Simulation summary

## TiW2Si6 (C222)
Meep, on r2SCAN results
ER of the wire-grid polarizer (WGP) at 248 nm: 40.0 dB
transmittance of the wire-grid polariser at a wavelength of 248 nm: 42 %

## K2 O11 Sb4 (C2/m, No. 12)
r2SCANh results
calculated lowest direct bandgap: 3.89 eV
calculated band gap including spin-orbit coupling: 3.84 eV
volumetric mass density: 4.69 g cm⁻³
signed distance to the hull of all other phases (positive above): 1 meV per atom

## Ge1 Pb1 S2 (Pmc2$_{1}$, No. 26)
r2SCAN+rVV10 results
shear modulus μ: 25 GPa
Young's modulus: 62 GPa

## scandium tellurate (Sc$_{2}$TeO$_{6}$) (P4$_{2}$/mnm, No. 136), temperature: 300, grain: 20
DFT (r2SCAN) results
maximum directional lattice thermal conductivity at 300 K from the Boltzmann transport equation with r2SCAN: 18.80 W/(m·K)
r2SCAN-BTE orientationally averaged lattice thermal conductivity at 300 K in the isotopically pure limit: 18.62 W/(m·K)
four-phonon contribution to the total scattering rate of heat-carrying phonons at 300 K (BTE, r2SCAN): 3.0 %
MFP below which phonons contribute 50% of κ$_{lat}$ at 300 K (r²SCAN, BTE): 70.3 nm
κ$_{ph}$,a (300 K, r2SCAN BTE): 18.14 W/(m·K)
κ$_{L}$ along b at 300 K (r2SCAN, phonon BTE): 18.14 W/(m·K)

## B1 Na3 P2(1 1 0) (P2$_{1}$/c, No. 14)
DFT (r2SCAN) results
surface energy σ: 0.3 J/m2

## lead chromium oxide Pb$_{3}$CrO$_{6}$ (Cmc2$_{1}$, No. 36)
r2SCAN+U with the gap of HSE06, with independent particles results
extinction coefficient κ of the film at a wavelength of 248 nm: 0.81
248 nm refractive index (RI) of the film: 2.36

## Li8CaCd4 (I4/mmm)
DFT (r2SCAN) results
r2SCAN square-wire resistivity ρ (w = 8 nm, T = 300 K, any SOC correction included): 19.0 micro-ohm cm
r2SCAN Drude scattering time τ of electrons at 300 K, including any SOC correction: 8.4 fs
Ziman resistivity ρ$_{e}$-ph at T = 77 K (r²SCAN plus SOC correction, if any): 3.07 micro-ohm cm
Drude plasma frequency from r2SCAN, SOC-corrected where applicable: 5.88 eV
temperature coefficient of the phonon-limited resistivity at 300 K (r2SCAN, with any spin-orbit correction): 0.360 % per K
ρ$_{max}$/ρ$_{min}$ over directions (r2SCAN, SOC-corrected where applicable): 1.96

## zirconium nitride Zr$_{3}$N (R-3c, No. 167)
DFT (r2SCAN) results
bandwidth of hyperbolic dispersion: 0.00 eV
chroma √(a*² + b*²): 4
L*: 78
redness (a*): 1
CIELAB b*: 4
lowest principal plasma energy: 2.73 eV

## In5 P3 S3 (Cm, No. 8)
DFT (r2SCAN) results
shear modulus μ: 22 GPa
Young's modulus: 57 GPa

## RbPO3 (P21/c)
hybrid DFT (HSE06) results
calculated bandgap: 7.2 eV

## mercury iodide HgI$_{7}$ (P-1, No. 2)
r2SCAN+rVV10 results
compression modulus: 13 GPa

## ruthenium silicide Ru$_{3}$Si (P4/mmm, No. 123)
DFT (r2SCAN) results
magnetic moment per atom: 0.0 μB per atom

## titanium zinc oxide Ti$_{3}$ZnO (P4/mbm, No. 127)
DFT (r2SCAN) results
shear modulus μ: 60 GPa
Young's modulus: 159 GPa

## strontium neodymium oxide SrNd$_{2}$O$_{4}$ (Fd-3m, No. 227)
PBEsol, with the gap widened to HSE06's results
remark: 4f levels left out
ε$_{∞}$ (scissor-corrected to the HSE06 gap): 3.5
static permittivity ε$_{s}$ (HSE06-corrected band gap): 17.7

## bismuth gallium oxide Bi$_{2}$Ga$_{4}$O$_{9}$ (P2$_{1}$2$_{1}$2, No. 18)
DFT (r2SCAN) results
mean atomic volume: 13 Å³/atom
experiment: Bi2Ga4O9 (Pbam): volume 12.65 Å³/atom (293 K, diffraction)

## magnesium chromium vanadium oxide MgCrVO$_{4}$ (Imma, No. 74)
r2SCAN+U results
largest local moment: 2.44 μ_B
μ$_{0M}$: 0.16 T
energy change from FM to the most stable non-FM ordering: -33 meV per magnetic atom

## Ba2TaO4 (I4/mmm)
DFT (r2SCAN) results
mean atomic volume: 16 Å³/atom

## intermetallic CoPd$_{5}$(0 0 1) (Cmmm, No. 65)
DFT (r2SCAN) results
surface energy σ: 1.8 J/m2

## intermetallic La$_{2}$MgAl$_{3}$ (R-3m, No. 166)
phonons alone in r2SCAN, at 300 K results
electron mean free path at 300 K: 6.3 nm
intrinsic (phonon-limited) resistivity ρ at 300 K: 34.22 micro-ohm cm

## betaII-lithium zinc silicate
DFT (r2SCAN) results
remark: without LO-TO splitting
highest optical phonon frequency at Γ: 926 cm-1

## HoFe6Ga6 (Immm)
DFT (r2SCAN) results
enthalpy of formation: -0.3 eV/atom

## intermetallic Y$_{3}$Pd$_{2}$(10-10) (R-3, No. 148)
r2SCAN+rVV10 results
surface energy σ: 1.3 J/m2

## ZrAl3-type Pd$_{3}$In (I4/mmm, No. 139)
DFT (r2SCAN) results
shear modulus μ: 54 GPa
Young's modulus: 145 GPa

## intermetallic Mn$_{5}$Sn$_{7}$(1 1 2) (I4mm, No. 107)
DFT (r2SCAN) results
surface energy σ: 0.7 J/m2